| Crystal | Symmetry | Case | Functional | Result | expt. |
|---|---|---|---|---|---|
| YbAl2S4 | No. 66 | temperature: 300 | r2SCAN meta-GGA | lattice thermal conductivity in its best direction at 300 K by the Boltzmann equation in r2SCAN 5.66 W/(m K); lattice thermal conductivity in its worst direction at 300 K by the Boltzmann equation in r2SCAN 1.55 W/(m K); ratio of the best direction's lattice thermal conductivity to the worst's at 300 K by the Boltzmann equation in r2SCAN 3.65; mean lattice thermal conductivity with one isotope of each element at 300 K by the Boltzmann equation in r2SCAN 2.95 W/(m K); mean width of the phonons, as a share of their frequency, at 300 K by the Boltzmann equation in r2SCAN 2.4 %; share of the lattice thermal conductivity that is tunnelling between modes at 300 K by the Boltzmann equation in r2SCAN 6 % | - |
| HIO3 | No. 19 | - | r²SCAN+D4 | energy of formation -0.5 eV/atom | formation enthalpy = -230.1 kJ/mol (single crystal, 298 K) |
| SbTeI | No. 62 | - | r²SCAN+rVV10 | density 5.86 g/cm³; energy above competing phases -26 meV/atom; cohesive energy 2.51 eV/atom | density = 5.96 g/cm³ (298 K, X-ray) |
| zinc-blende ZnTe | - | - | r2SCAN meta-GGA | net moment 0.0 μB/atom | - |
| As2Te2S | No. 14 | - | r²SCAN+rVV10 | density 5.14 g/cm³; energy above competing phases 14 meV/atom; cohesive energy 2.90 eV/atom | - |
| scheelite ThGeO4 | - | - | r2SCAN meta-GGA | mean electron mass 0.76 m_e | - |
| SrCa2Mg6N6 | P-3m1 | - | HSE06 hybrid DFT | theoretical band gap 3.0 eV | - |
| CaMgCd | No. 129 | - | GGA-PBEsol | density 3.67 g/cm³; states at Fermi level 0.59 per eV per atom | - |
| Ta5SnAs4 | No. 80 | - | r²SCAN+rVV10 | net moment 0.0 μB/atom | - |
| SnC2SbH7 | R3m | - | r²SCAN+rVV10 | volume 14 Å³/atom | - |
| Y4PtAg3 | No. 229 | wavelength: 633, thickness: 10 | PBEsol, for the best-conducting or the mean polarisation | energy of the lowest plasmon for the best-conducting or the mean polarisation 11.40 eV | - |
| NaZnPS4 | I-4 | - | r²SCAN+rVV10 | density 2.76 g/cm³; energy above competing phases 6 meV/atom; cohesive energy 3.43 eV/atom | - |
| TaNbB2O8 | I-4m2 | - | HSE06 hybrid DFT | theoretical least direct gap 4.60 eV | - |
| Li2LaTa2O7 | I4/mmm | - | r2SCAN meta-GGA | volume 12 Å³/atom | volume = 12.25 Å³/atom (diffraction) |
| CsCdP | No. 63 | - | HSE06 hybrid DFT | energy of formation -0.3 eV/atom | - |
| Sr2AgPBr2 | No. 194 | - | r2SCAN meta-GGA | volume 31 Å³/atom | - |
| Zr2CBi2 | No. 166 | - | r²SCAN+rVV10 | share of sunlight that a flat surface absorbs 44 %; plasmonic quality −ε1/ε2 at 633 nm 0.00; reflectance at 633 nm 51 % | - |
| 2H-YCuO2 | - | - | HSE06 hybrid DFT | net moment 0.0 μB/atom | - |
| Na4HgAs2 | R-3m | - | an optimally tuned hybrid with spin-orbit coupling | theoretical band gap 1.5 eV | - |
| Sc2AlN | P63/mmc | - | r²SCAN+rVV10 | density 3.39 g/cm³; energy above competing phases 121 meV/atom; cohesive energy 5.52 eV/atom; states at Fermi level 0.54 per eV per atom | - |
| Hg3TiMoO2F8 | No. 2 | - | an independent-particle absorption spectrum (r²SCAN, shifted to HSE06's gap) | birefringence at 589 nm 0.653; refractive index at 589 nm 2.15; theoretical height of the onset of absorption above the band gap 0.04 eV | - |
| SrMg2As2 | No. 164 | - | r²SCAN, averaged at 300 K | mean hole mass 0.64 mₑ | - |
| SrPt2Cd3 | No. 191 | no spin | r2SCAN meta-GGA | energy of formation -0.6 eV/atom | - |
| ZrOSe | No. 62 | - | r2SCAN meta-GGA | electronic permittivity by r2SCAN 7.60 | - |